Q: What does PET-MAD-S 1.6 (machine-learned potential) give for K$_{2}$ZrWO$_{6}$ (potassium zirconium tungsten oxide) (space group Fm-3m)?
A: The bulk modulus is 165 GPa.

Q: What does PET-OMat-S (machine-learned potential) give for NaLi$_{2}$BiBr$_{6}$ (sodium lithium bismuth bromide) (space group R3)?
A: The elastic constant C44 is 6.27 GPa, the Poisson's ratio (Hill average) is 0.307, the longitudinal speed of sound in a polycrystal is 2.624 km/s, the transverse speed of sound in a polycrystal is 1.385 km/s and the elastic Debye temperature is 149.8 K.

Q: What does PET-OMat-S (machine-learned potential) give for ZrScAg8 (space group P4/m)?
A: The volume is 18.3 Å³ per atom.

Q: What does PET-OMAD-S (machine-learned potential) give for chalcopyrite ZnGeAs2 (space group I-42d) (+1.2% biaxial strain in the (001) plane)?
A: The volume is 22.7 Å³ per atom.
Experiment gives unstrained ZnGeAs2 (I-42d) a volume of 22.40 Å³/atom (diffraction).

Q: What does MACE-MPA-0 (machine-learned potential) give for Ta4CoSi (space group I422)?
A: The bulk modulus is 243 GPa.

Task: estimate the GGA-PBEsol result for SrZnP (space group C2/m).
Answer: computed band gap 0.55 eV

Task: estimate the GGA-PBEsol result for intermetallic ZnSc$_{2}$In (space group Cmcm).
Answer: shear modulus (Hill average) 38.13 GPa, Young's modulus (Hill average) 98.48 GPa, Poisson's ratio (Hill average) 0.291, longitudinal speed of sound in a polycrystal 4.791 km/s, transverse speed of sound in a polycrystal 2.600 km/s and elastic Debye temperature 318.8 K

Q: What does GGA-PBEsol give for RbGeO$_{6}$I (space group P312) (remark: without LO-TO splitting)?
A: The highest zone-center phonon is 685 cm⁻¹.

Task: estimate the GGA-PBEsol result for Zn$_{2}$AgInTe$_{4}$ (zinc silver indium telluride) (space group I-42m) (remark: without LO-TO splitting).
Answer: highest zone-center phonon 176 cm⁻¹

Q: What does GGA-PBEsol give for intermetallic Sr$_{2}$RhZn (space group R3m) (remark: without LO-TO splitting)?
A: The highest zone-center phonon is 218 cm⁻¹.

Task: estimate the GGA-PBEsol result for Sr$_{3}$Li$_{4}$Ge$_{2}$N$_{6}$ (space group C2/m).
Answer: volume 12.7 Å³ per atom
As measured, it has a volume of 12.94 Å³/atom (diffraction).

Q: What does GGA-PBEsol give for BaIrRhP2 (space group I-4m2)?
A: The phonon-limited resistivity at 300 K is 32.9 μΩ cm.

Q: What does DFT-LDA give for Mn2FeZn (space group F-43m)?
A: The density of states within about 0.2 eV of the Fermi level is 1.500 states/eV per atom, the mean Fermi velocity is 1.124 10⁵ m/s, the spin polarisation near the Fermi level is 47.30 % and the largest spin moment on one atom is 2.764 μB.

Task: estimate the rev-vdW-DF2 result for PbGeS$_{2}$ (space group Amm2).
Answer: computed smallest direct gap 0.949 eV

Q: What does GGA-PBEsol give for YScInN$_{3}$ (yttrium scandium indium nitride) (space group P2/m)?
A: The volume is 12.7 Å³ per atom.

Task: estimate the SCAN result for ordered In$_{0.125}$Al$_{0.875}$N (space group P3m1) (on the lattice of GaAl7N8).
Answer: computed band gap 1.95 eV

Q: What does GGA-PBEsol give for ordered Mg$_{0.25}$Hg$_{0.25}$Zn$_{0.25}$Cd$_{0.25}$Te (space group Cm) (-1% biaxial strain in the (010) plane)?
A: The volume is 32.1 Å³ per atom.

Q: What does GGA-PBEsol give for KNaLiAs (potassium sodium lithium arsenide) (space group R3m)?
A: The volume is 27.6 Å³ per atom.

Task: estimate the HISS result for SrMg2In2 (space group I4/mmm).
Answer: lowest optical phonon at the zone centre (negative if imaginary) 52.62 cm⁻¹

Task: estimate the MACE-MPA-0 (machine-learned potential) result for ordered Hg$_{0.4}$Zn$_{0.6}$Se$_{0.8}$Te$_{0.2}$ (space group R3m) (at 2 GPa).
Answer: volume 26.6 Å³ per atom

Q: What does DFT-LDA give for ZnAl$_{2}$O$_{4}$ (zinc aluminum oxide) (space group Imma)?
A: The computed smallest direct gap is 3.265 eV.

Task: estimate the mBEEF result for WV$_{4}$C$_{5}$ (tungsten vanadium carbide) (space group P-6m2) (remark: doubtful: it includes the strain energy of another functional's geometry).
Answer: formation energy -0.09 eV per atom

Q: What does HSE give for BiInO$_{3}$ (bismuth indium oxide) (space group R3c)?
A: The computed band gap is 4.37 eV.

Task: estimate the r2SCAN+D3(BJ) result for Xe (space group P63/mmc) (at 3 GPa).
Answer: computed smallest direct gap 7.237 eV
Experiment gives Xe (Fm-3m) at ambient pressure a band gap of 9.33 eV (limit of the j=3/2 exciton series).

Task: estimate the SCAN+rVV10 result for BiSe$_{2}$ (bismuth selenide) (space group P-1).
Answer: computed smallest direct gap 0.724 eV

Task: estimate the r²SCAN result for ZnLaAsN (space group R3m).
Answer: lattice constant a 3.983 Å, lattice constant c 18.13 Å, density 5.864 g/cm³ and mean distance to the nearest neighbour 2.184 Å

Q: What does HSE give for CuAg$_{2}$GeS$_{4}$ (space group I-4)?
A: The lowest optical phonon at the zone centre (negative if imaginary) is 49.81 cm⁻¹.

Task: estimate the GGA-PBEsol result for Ni2Al (space group Cmc21) (at 2.5 GPa).
Answer: lowest optical phonon at the zone centre (negative if imaginary) 83.65 cm⁻¹

Q: What does WC give for CuGaI4 (space group I-4)?
A: The computed band gap is 1.66 eV.

Task: estimate the Stillinger-Weber (force field) result for ordered Cd$_{0.5}$Hg$_{0.5}$S$_{0.25}$Se$_{0.5}$Te$_{0.25}$ (space group C2).
Answer: volume 28.5 Å³ per atom

Task: estimate the r²SCAN result for Y2NiCu (space group Amm2).
Answer: formation energy -0.33 eV per atom

Task: estimate the HSE result for intermetallic Y$_{2}$PtGa$_{3}$ (space group Cm) (remark: doubtful: it includes the strain energy of another functional's geometry).
Answer: formation energy -1.00 eV per atom